First-principles data

Task: estimate the r2SCAN+D4 result for K2TlAsI6 (space group R3) (remark: without LO-TO splitting).
Answer: highest optical phonon frequency at Γ 131 1/cm

Q: What does DD-r2SCANH give for Na<sub>2</sub>ThAs<sub>2</sub> (space group P-3m1)?
A: The calculated electronic band gap is 2.12 eV.

Task: estimate the PBEsol result for Mg3CdTe4 (space group P-43m).
Answer: average κ<sub>L</sub> at 300 K 5.506 W/(m K) and average κ<sub>L</sub> at 300 K (isotopically pure) 5.609 W/(m K)

Q: What does PBEsol give for Ba2TiPbO6 (space group Amm2)?
A: The elastic-constant Debye temperature T<sub>D</sub> is 410.8 K.

Task: estimate the r2SCAN result for NbAg<sub>4</sub> (space group I4/m).
Answer: lowest zone-center optical phonon frequency (negative if imaginary) 112.7 1/cm

Q: What does PBEsol give for CuInSn (space group P4/nmm)?
A: The bulk resistivity at room temperature is 9.5 μΩ-cm.

Task: estimate the r2SCAN+SOC result for MnCu<sub>2</sub>Ga (space group Fm-3m).
Answer: net magnetization 0.98 Bohr magnetons per atom

Task: estimate the HSE06+D3(BJ) result for Se<sub>2</sub>S (space group C2) (under biaxial strain of +2.4% in the (010) plane).
Answer: calculated smallest direct gap 2.044 eV

Task: estimate the PBEsol result for V<sub>6</sub>CuNi (space group Pm-3).
Answer: Poisson's ratio (Voigt–Reuss–Hill average) 0.300, polycrystalline longitudinal sound velocity 6.854 km/s, polycrystalline transverse sound velocity 3.662 km/s and elastic-constant Debye temperature T<sub>D</sub> 526.3 K

Q: What does r2SCAN give for Cd3Hg2Se3Te2 (space group Cm)?
A: The volume per atom is 31.4 Å^3/atom.

Task: estimate the r2SCAN result for ordered Hf<sub>0.5</sub>Ti<sub>1.5</sub>SiC<sub>3</sub> (space group P3m1) (under biaxial strain of +0.75% in the (0001) plane).
Answer: lowest zone-center optical phonon frequency (negative if imaginary) 44.29 1/cm

Q: What does PBEsol give for CaIn2Se4 (space group I422)?
A: The calculated electronic band gap is 1.45 eV.

In the lab, AgIn2 (I4/mcm) shows a volume of 22.17 Å³/atom (diffraction).
Task: estimate the r2SCAN result for φ-AgIn2 (space group I4/mcm).
Answer: volume per atom 22.4 Å^3/atom

Q: What does r2SCAN give for Ga<sub>5</sub>N<sub>2</sub>As<sub>3</sub> (space group R3m)?
A: The mass per unit volume is 5.570 g cm⁻³, the average nearest-neighbour interatomic distance is 2.168 angstrom, the unit cell dimension a is 3.696 angstrom, the lattice parameter c is 45.48 angstrom and the mean distance d<sub>avg</sub> of the 4 nearest atoms from the As site is 2.371 angstrom.

Q: What does LDA give for KBrCl<sub>2</sub> (space group R-3m)?
A: The K<sub>0</sub> is 21 GPa.

Task: estimate the LDA result for Mg2Cd2Se2TeS (space group P1).
Answer: harmonic mean of the directional hole effective masses 0.324 mₑ

Task: estimate the LDA result for Pb<sub>2</sub>CGe (space group P6<sub>3</sub>mc) (remark: without LO-TO splitting).
Answer: highest optical phonon frequency at Γ 488 1/cm

Q: What does LDA give for CaGeF<sub>6</sub> (space group Fm-3m) (remark: doubtful)?
A: The harmonic mean of the directional hole effective masses is 4.091 mₑ.

As measured, In0.5Ga0.5Sb (alloy, F-43m) has a thermal conductivity of 0.053 W/(cm K), or 5.3 W/(m K) (polycrystal, 300 K).
Q: What does r2SCAN give for ordered In<sub>0.5</sub>Ga<sub>0.5</sub>Sb (space group P-4m2) (m/n superlattice, m = 3, n = 3)?
A: The average κ<sub>L</sub> at 300 K is 10.95 W/(m K), the phonon thermal conductivity perpendicular to the c-axis at 300 K is 12.18 W/(m K), the κ<sub>ph</sub> ∥ c at 300 K is 8.476 W/(m K) and the average κ<sub>L</sub> at 300 K (isotopically pure) is 11.05 W/(m K).

Task: estimate the SevenNet-l3i5 (machine-learned potential) result for AgScZr<sub>2</sub> (space group Pmm2).
Answer: lowest zone-center optical phonon frequency (negative if imaginary) 85.31 1/cm

Task: estimate the SevenNet-0 (machine-learned potential) result for HfCo<sub>3</sub>Al<sub>2</sub> (space group P4/mmm).
Answer: ΔH<sub>f</sub> -0.52 eV per atom

Task: estimate the WC result for CoSi (space group Immm) (+3.38% shear, axes [010] and [001]).
Answer: DOS within ~0.2 eV of E<sub>F</sub> 0.550 states/eV per atom and avg. Fermi velocity v<sub>F</sub> 3.036 10⁵ m/s

Q: What does AM05+U give for HfZr<sub>2</sub>O<sub>6</sub> (space group P-31m)?
A: The relative permittivity ε<sub>r</sub> (electronic contribution, averaged over directions) is 5.139, the zero-frequency electronic refractive index (directional average) is 2.267 and the Δn (n<sub>e</sub> − n<sub>o</sub>) is -0.195.

Q: What does PBEsol give for MoPdGe (space group P-62m)?
A: The volume per atom is 14.9 Å^3/atom.